Calculated properties

According to r2SCAN+rVV10, KRhGa$_{2}$ (space group P4/nmm, No. 129) has a modulus of rigidity of 10 GPa and an elastic modulus of 25 GPa.

At the r2SCAN+rVV10, against HSE06's band edges level, the point defect H$_{\mathrm{i}}$ in MoSeCl (space group P-1, No. 2) shows a trap depth of the deepest defect level, relative to the nearest band edge of 0.66 eV, a donor ionization energy ΔE$_{D}$ from the conduction band edge of 0.91 eV, an acceptor transition level relative to the valence band maximum of 0.79 eV and an E$_{f}$(H_i⁺, E$_{F}$ = E$_{VBM}$) of 1.63 eV.

At the r2SCAN+U level, Zn$_{11}$Ni$_{9}$Al$_{2}$O$_{22}$(OH)$_{2}$ (space group C2/m, No. 12) shows a modulus of rigidity of 64 GPa and an elastic modulus of 171 GPa.

According to r2SCAN, LiMnNiSn (space group F-43m, No. 216) has a volume of 14.2 A^3/atom.

According to r2SCAN+rVV10, the (001) facet of Ba$_{4}$MnCu$_{4}$Ga (space group P2/m, No. 10) has a surface formation energy of 0.34 J m⁻².

At the HSE06 without dispersion (on r2SCAN+rVV10's structures) level, Li$_{2}$VO$_{3}$(OH) (space group P2$_{1}$, No. 4) (scheme: MBD-FI, parts: layers) shows an exfoliation energy (HSE06, no vdW correction) of 21.9 meV/Å².

At the r2SCAN+rVV10 level, H$_{2}$TeO$_{4}$ (space group P2$_{1}$/c, No. 14) shows a volumetric mass density of 4.98 g/cm³, an energy above the convex hull of competing phases of -2 meV atom⁻¹ and a cohesive energy of the solid of 3.69 eV atom⁻¹.

According to r2SCAN, AgAlP$_{2}$S$_{6}$ (space group C2, No. 5) has a sliding barrier ΔE$_{slide}$ of 0.65 meV/Å² and an interlayer sliding barrier (at the harder gap if there are two) of 0.65 meV/Å².

According to r2SCAN+rVV10, CsV6Sn2Sb4 (space group C2/m) has a formation enthalpy of -0.24 eV atom⁻¹.

At the r2SCAN level, Ta$_{4}$Mo$_{2}$Ni$_{16}$Ge$_{7}$ (space group I4/mmm, No. 139) shows a volumetric mass density of 10.81 g/cm³, an energy above the convex hull of competing phases of 18 meV atom⁻¹, a cohesive energy of the solid of 5.29 eV atom⁻¹ and a Fermi-level density of states of 0.73 per eV per atom.

At the HSE06 level, NaRuO$_{3}$ (space group Pn-3, No. 201) shows a calculated band gap E$_{g}$ of 1.89 eV.

According to r2SCAN+rVV10, Sr$_{3}$Po$_{2}$Br$_{2}$ (space group R-3m, No. 166) has a bulk modulus of 31 GPa.

According to HSE06, Mg9HgAl4Se16 (space group C2) has a calculated band gap E$_{g}$ of 2.84 eV.

At the r2SCAN+rVV10 level, Nd$_{2}$Se$_{2}$S (space group Pnma, No. 62) shows a modulus of rigidity of 37 GPa and an elastic modulus of 94 GPa.

According to r2SCAN, body-centered cubic Ag$_{3}$PO$_{4}$ has a volume of 13.6 A^3/atom. Experimentally, it has a volume of 13.68 Å³/atom (diffraction).

At the r2SCAN level, Sc2ReSi2 (space group P4/mbm) shows a volume of 16.5 A^3/atom.

According to r2SCAN+rVV10, Al$_{4}$Ge$_{9}$SiO$_{26}$ (space group P-1, No. 2) has a formation enthalpy of -2.32 eV atom⁻¹.

At the r2SCAN+U+rVV10 level, MnCrTiO$_{7}$ (space group P-3, No. 147) shows a volume of 11.4 A^3/atom.

According to r2SCAN+rVV10, Rh$_{3}$Pt$_{3}$Sn$_{2}$Bi$_{4}$ (space group C2/m, No. 12) has a formation enthalpy of -0.34 eV atom⁻¹.

At the r2SCAN level, the (0001) surface of La3Th2Ge3 (space group P63/mcm) shows a surface formation energy of 0.95 J m⁻².

According to r2SCAN+rVV10, the (100) facet of Zn$_{3}$BeS$_{4}$ (space group Pmn2$_{1}$, No. 31) has a surface formation energy of 0.67 J m⁻².

According to r2SCAN, Ba$_{3}$V$_{4}$O$_{13}$ (space group C2/c, No. 15) has an OH* binding free energy ΔG_OH of -0.54 eV, a ΔG_O* − ΔG_OH* of 2.50 eV and an unsigned offset of the step free energy ΔG(OH → O) from 1.6 eV of 0.90 eV.

At the r2SCAN level, interstitial H in Ti5Nb3B8C4 (space group R-3m) shows a change in total cell magnetisation on addition of one hydrogen atom of 0.00 μ_B.

At the r2SCAN level, HfS (space group Fm-3m, No. 225) shows a formation enthalpy of -1.24 eV atom⁻¹.

According to r2SCAN, Tm$_{3}$Ni$_{6}$Zn$_{2}$ (space group Im-3m, No. 229) (remark: 4f moments left out) has a net magnetization of 0.00 μ_B/atom.

At the r2SCAN level, VRe$_{3}$N$_{2}$ (space group P-6m2, No. 187) shows a net magnetization of 0.00 μ_B/atom.

At the r2SCAN+D4 level, YbAl$_{2}$GeTe$_{5}$ (space group R3m, No. 160) shows a formation enthalpy of -0.66 eV atom⁻¹.

According to r2SCAN, a dilute Cu solute in Nb4MoSi3 (space group I4/mcm) has a dilute heat of solution of Cu of 0.72 eV, an enthalpy of solution of Cu at saturation of 0.91 eV, a relaxation volume of the Cu solute of -2.5 Å^3 and an enthalpy of solution at saturation relative to that from the pure element of 0.19 eV.

At the HSE06 level, KInSb$_{2}$ (space group P4$_{2}$/mnm, No. 136) shows a calculated E$_{g}$ (direct) of 1.34 eV and a bandgap calculated with spin–orbit coupling (SOC) of 0.84 eV.

According to r2SCAN+rVV10, Na$_{3}$W$_{10}$Si$_{16}$ (space group I4/mmm, No. 139) (remark: the magnetic order is undecided) has a largest local moment of 0.28 μ_B, a magnetization of 0.03 T, an abs(P(E$_{F}$)) of 11 % and a FM stabilisation energy against the most favourable competing order of 0.0 meV per magnetic atom.

According to r2SCAN, stishovite (SiO$_{2}$) (remark: without LO-TO splitting) has a highest Γ-point phonon frequency of 956 1/cm. Experiment gives it a highest zone-centre phonon of 966.2 cm⁻¹ (Raman).

At the r2SCAN level, the (100) facet of LiMg$_{5}$Ti$_{12}$O$_{30}$ (space group Amm2, No. 38) shows a surface formation energy of 0.95 J m⁻².